First-principles data

According to DFT (PBEsol), MAX-phase V2CGe has a ρph(300 K) in the ab plane of 20.44 micro-ohm cm, a phonon contribution to the c-axis resistivity at 300 K of 29.09 micro-ohm cm, an EPC constant λ of 0.442 and an electronic MFP λe (T = 300 K) of 4.922 nm. Experiment gives it a resistivity of 36 μΩ cm (300 K) and a resistivity of 21 μΩ cm (295 K).

According to DFT (r2SCAN), Hf2TaW2N5 in P3m1, trigonal (using the Ti2TaW2N5 cell parameters) has a ρph(300 K) in the ab plane of 24.35 micro-ohm cm, a phonon contribution to the c-axis resistivity at 300 K of 152.8 micro-ohm cm, an EPC constant λ of 0.301 and an electronic MFP λe (T = 300 K) of 7.273 nm.

According to DFT (PBEsol), Mg3Zr in P-6m2, hexagonal has a ρph(300 K) in the ab plane of 17.06 micro-ohm cm, a phonon contribution to the c-axis resistivity at 300 K of 25.40 micro-ohm cm, an EPC constant λ of 0.440 and an electronic MFP λe (T = 300 K) of 8.338 nm.

At the DFT (r2SCAN) level, AuAg in P4/nmm shows a ρph(300 K) in the ab plane of 2.629 micro-ohm cm, a phonon contribution to the c-axis resistivity at 300 K of 3.439 micro-ohm cm, an EPC constant λ of 0.192 and an electronic MFP λe (T = 300 K) of 32.48 nm.

At the DFT (PBEsol) level, TiTaNbC3 in P4mm, tetragonal (using the VTaNbC3 cell parameters) shows a ρph(300 K) in the ab plane of 17.00 micro-ohm cm, a phonon contribution to the c-axis resistivity at 300 K of 15.35 micro-ohm cm, an EPC constant λ of 0.582 and an electronic MFP λe (T = 300 K) of 5.846 nm.

At the DFT (PBEsol) level, Hf2C in P4_2/mnm, tetragonal shows a ρph(300 K) in the ab plane of 30.09 micro-ohm cm, a phonon contribution to the c-axis resistivity at 300 K of 20.10 micro-ohm cm, an EPC constant λ of 0.356 and an electronic MFP λe (T = 300 K) of 5.374 nm.

At the DFT (r2SCAN) level, Hf4AlN2Te in P-6m2 shows a ρph(300 K) in the ab plane of 27.31 micro-ohm cm, a phonon contribution to the c-axis resistivity at 300 K of 92.97 micro-ohm cm, an EPC constant λ of 0.472 and an electronic MFP λe (T = 300 K) of 5.200 nm.

According to DFT (PBEsol), LaGe2Al2 in I4/mmm, tetragonal has a ρph(300 K) in the ab plane of 39.34 micro-ohm cm, a phonon contribution to the c-axis resistivity at 300 K of 15.36 micro-ohm cm, an EPC constant λ of 0.669 and an electronic MFP λe (T = 300 K) of 5.296 nm.

According to DFT (PBEsol), TiCoAl in I4mm (-1.5% uniaxial strain along [001]) has a ρph(300 K) in the ab plane of 46.82 micro-ohm cm, a phonon contribution to the c-axis resistivity at 300 K of 36.37 micro-ohm cm, an EPC constant λ of 0.507 and an electronic MFP λe (T = 300 K) of 3.421 nm.

At the DFT (r2SCAN) level, Hf4AlC2Te in P-6m2, hexagonal shows a ρph(300 K) in the ab plane of 15.18 micro-ohm cm, a phonon contribution to the c-axis resistivity at 300 K of 108.4 micro-ohm cm, an EPC constant λ of 0.184 and an electronic MFP λe (T = 300 K) of 14.72 nm.

According to DFT (r2SCAN), HfVGe in P4/nmm, tetragonal has a ρph(300 K) in the ab plane of 12.77 micro-ohm cm, a phonon contribution to the c-axis resistivity at 300 K of 29.82 micro-ohm cm, an EPC constant λ of 0.196 and an electronic MFP λe (T = 300 K) of 11.02 nm.

According to DFT (r2SCAN), HfZrAg in I4mm, tetragonal has a ρph(300 K) in the ab plane of 21.55 micro-ohm cm, a phonon contribution to the c-axis resistivity at 300 K of 19.47 micro-ohm cm, an EPC constant λ of 0.231 and an electronic MFP λe (T = 300 K) of 10.43 nm.

According to DFT (PBEsol), TaSn in I4/mmm, tetragonal has a ρph(300 K) in the ab plane of 30.27 micro-ohm cm, a phonon contribution to the c-axis resistivity at 300 K of 105.9 micro-ohm cm, an EPC constant λ of 0.664 and an electronic MFP λe (T = 300 K) of 3.618 nm.

At the DFT (r2SCAN) level, TiN in R3m, rhombohedral (remark: doubtful) shows a ρph(300 K) in the ab plane of 42.86 micro-ohm cm, a phonon contribution to the c-axis resistivity at 300 K of 70.13 micro-ohm cm, an EPC constant λ of 0.192 and an electronic MFP λe (T = 300 K) of 9.131 nm. When TiN (Fm-3m) is measured, the resistivity is 25 μΩ cm (bulk). When TiN (fcc, Fm-3m) is measured, the resistivity is 21.7 μΩ cm (293 K).

At the DFT (r2SCAN) level, Zn3Al2 in I4/mmm, tetragonal shows a ρph(300 K) in the ab plane of 3.841 micro-ohm cm, a phonon contribution to the c-axis resistivity at 300 K of 4.554 micro-ohm cm, an EPC constant λ of 0.456 and an electronic MFP λe (T = 300 K) of 16.47 nm.

According to DFT (PBEsol), MoW3 in P4/mmm, tetragonal has a ρph(300 K) in the ab plane of 5.812 micro-ohm cm, a phonon contribution to the c-axis resistivity at 300 K of 6.035 micro-ohm cm, an EPC constant λ of 0.310 and an electronic MFP λe (T = 300 K) of 15.22 nm.

According to DFT (PBEsol), SrZnPdGe2 in I-4m2, tetragonal (using the SrMgPdGe2 cell parameters) has a ρph(300 K) in the ab plane of 26.62 micro-ohm cm, a phonon contribution to the c-axis resistivity at 300 K of 23.61 micro-ohm cm, an EPC constant λ of 0.455 and an electronic MFP λe (T = 300 K) of 6.537 nm.

According to DFT (PBEsol), CoCuAl4 in R-3m, rhombohedral (using the PtCuAl4 cell parameters) has a ρph(300 K) in the ab plane of 9.716 micro-ohm cm, a phonon contribution to the c-axis resistivity at 300 K of 14.53 micro-ohm cm, an EPC constant λ of 0.351 and an electronic MFP λe (T = 300 K) of 9.996 nm.

At the DFT (r2SCAN) level, Zr4InGa in I422, tetragonal shows a ρph(300 K) in the ab plane of 57.60 micro-ohm cm, a phonon contribution to the c-axis resistivity at 300 K of 27.86 micro-ohm cm, an EPC constant λ of 0.516 and an electronic MFP λe (T = 300 K) of 3.490 nm.

According to DFT (PBEsol), Y3ScIr4 in P4/mmm, tetragonal (remark: doubtful) has a ρph(300 K) in the ab plane of 3.897 micro-ohm cm, a phonon contribution to the c-axis resistivity at 300 K of 2.491 micro-ohm cm, an EPC constant λ of 0.079 and an electronic MFP λe (T = 300 K) of 50.27 nm.

At the DFT (r2SCAN) level, ZrNi6Si4 in P-6m2, hexagonal shows a ρph(300 K) in the ab plane of 57.73 micro-ohm cm, a phonon contribution to the c-axis resistivity at 300 K of 30.87 micro-ohm cm, an EPC constant λ of 0.482 and an electronic MFP λe (T = 300 K) of 4.615 nm.

According to DFT (r2SCAN), TaHfInC in P-6m2 (on the lattice of TaNbInC) has a ρph(300 K) in the ab plane of 21.14 micro-ohm cm, a phonon contribution to the c-axis resistivity at 300 K of 37.91 micro-ohm cm, an EPC constant λ of 0.280 and an electronic MFP λe (T = 300 K) of 9.504 nm.

According to DFT (r2SCAN), YIrCoSi2 in I-4m2, tetragonal has a ρph(300 K) in the ab plane of 20.74 micro-ohm cm, a phonon contribution to the c-axis resistivity at 300 K of 9.534 micro-ohm cm, an EPC constant λ of 0.230 and an electronic MFP λe (T = 300 K) of 11.99 nm.

At the DFT (r2SCAN) level, ZnAg in P-3m1, trigonal shows a ρph(300 K) in the ab plane of 6.766 micro-ohm cm, a phonon contribution to the c-axis resistivity at 300 K of 4.611 micro-ohm cm, an EPC constant λ of 0.358 and an electronic MFP λe (T = 300 K) of 17.97 nm. Experimentally, ZnAg (phase not stated) has a resistivity of 6.2 μΩ cm (298 K).

According to DFT (PBEsol), Y3AlN in Pm-3m, cubic ((111)-plane biaxial strain: -0.8%) has a ρph(300 K) in the ab plane of 22.52 micro-ohm cm, a phonon contribution to the c-axis resistivity at 300 K of 22.78 micro-ohm cm, an EPC constant λ of 0.206 and an electronic MFP λe (T = 300 K) of 10.26 nm.

According to DFT (r2SCAN), Nb2Zn in I4/mmm, tetragonal has a ρph(300 K) in the ab plane of 66.08 micro-ohm cm, a phonon contribution to the c-axis resistivity at 300 K of 31.82 micro-ohm cm, an EPC constant λ of 0.626 and an electronic MFP λe (T = 300 K) of 2.858 nm.

At the DFT (PBEsol) level, TiTa2AlC2 in P6_3/mmc, hexagonal shows a ρph(300 K) in the ab plane of 14.90 micro-ohm cm, a phonon contribution to the c-axis resistivity at 300 K of 48.42 micro-ohm cm, an EPC constant λ of 0.247 and an electronic MFP λe (T = 300 K) of 10.58 nm.

According to DFT (r2SCAN), LaScSbTe in R3m, rhombohedral has a ρph(300 K) in the ab plane of 24.74 micro-ohm cm, a phonon contribution to the c-axis resistivity at 300 K of 22.95 micro-ohm cm, an EPC constant λ of 0.246 and an electronic MFP λe (T = 300 K) of 8.611 nm.

According to DFT (r2SCAN), YHfPt4Ge2 in P-6m2, hexagonal has a ρph(300 K) in the ab plane of 10.57 micro-ohm cm, a phonon contribution to the c-axis resistivity at 300 K of 182.1 micro-ohm cm, an EPC constant λ of 0.204 and an electronic MFP λe (T = 300 K) of 16.97 nm.

At the DFT (PBEsol) level, dhcp Pd shows a ρph(300 K) in the ab plane of 13.40 micro-ohm cm, a phonon contribution to the c-axis resistivity at 300 K of 25.25 micro-ohm cm and an electronic MFP λe (T = 300 K) of 4.414 nm. In the lab, Pd (Fm-3m) shows a resistivity of 10.8 μΩ cm (293 K) and a resistivity of 11 μΩ cm (bulk).

At the DFT (r2SCAN) level, IrCu2Zn in I4/mmm (on the lattice of IrRh2Zn) shows a ρph(300 K) in the ab plane of 14.57 micro-ohm cm, a phonon contribution to the c-axis resistivity at 300 K of 17.20 micro-ohm cm, an EPC constant λ of 0.286 and an electronic MFP λe (T = 300 K) of 7.836 nm.

According to DFT (r2SCAN), body-centered cubic Ta ([001] axis strained uniaxially by +1%) has a ρph(300 K) in the ab plane of 14.30 micro-ohm cm, a phonon contribution to the c-axis resistivity at 300 K of 14.71 micro-ohm cm, an EPC constant λ of 1.021 and an electronic MFP λe (T = 300 K) of 3.345 nm. Experiment gives unstrained Ta (Im-3m) an electron–phonon coupling constant of 0.7 (tunnelling). Experiment gives unstrained Ta (bcc, Im-3m) a resistivity of 12.5 μΩ cm (298 K) and a resistivity of 12.45 μΩ cm (298 K).